Simulation summary

- sulvanite (Cu$_{3}$S$_{4}$V): r²SCAN lattice thermal conductivity along a at 300 K by the Boltzmann equation in r2SCAN 8.70 W/(m K), lattice thermal conductivity along b at 300 K by the Boltzmann equation in r2SCAN 8.70 W/(m K), lattice thermal conductivity along c at 300 K by the Boltzmann equation in r2SCAN 8.70 W/(m K), free path beyond which half of the heat is carried at 300 K by the Boltzmann equation in r2SCAN 117.2 nm, mean lattice thermal conductivity with one isotope of each element at 300 K by the Boltzmann equation in r2SCAN 8.78 W/(m K), share of the heat-carrying phonons' scattering that is by four-phonon collisions at 300 K by the Boltzmann equation in r2SCAN 11.1 %
- monoclinic SbSe$_{3}$Te in P2$_{1}$/m, No. 11: r2SCAN+rVV10 energy of formation -0.04 eV per atom
- rhombohedral Ge$_{2}$MnSe$_{4}$(0001) surface in R$\bar{3}$m, No. 166: r²SCAN work function 5.18 eV
- rhombohedral Cr$_{5}$O$_{14}$Sr$_{5}$ in R$\bar{3}$m, No. 166: r2SCAN+U volume 12.6 Å³ per atom
- tetragonal Co$_{9}$Si$_{4}$Sm in I4/mcm, No. 140: r²SCAN bulk modulus 199 GPa
- Co3C in Pnma: r²SCAN bulk modulus 250 GPa [lab value: bulk modulus 237 GPa (synchrotron XRD in a diamond anvil cell)]
- monoclinic CaCl$_{2}$N$_{2}$Sr$_{3}$ in Cm, No. 8: r²SCAN volume 22.0 Å³ per atom
- cubic BHf$_{4}$N$_{3}$ in Pm$\bar{3}$m, No. 221: Eliashberg theory (on r2SCAN's linear response, with PBEsol's spin-orbit correction) Sommerfeld coefficient γ in r2SCAN, with any correction for spin-orbit coupling 7.90 mJ/(mol K²), superconducting temperature by anisotropic Eliashberg theory in r2SCAN, with any correction for spin-orbit coupling 4.5 K, electron-phonon coupling λ 0.60, superconducting temperature by isotropic Eliashberg theory in r2SCAN, with any correction for spin-orbit coupling 3.9 K, spread of the superconducting gap over the Fermi surface in r2SCAN, with any correction for spin-orbit coupling 61 %, London penetration depth without defects in r2SCAN, with any correction for spin-orbit coupling 44 nm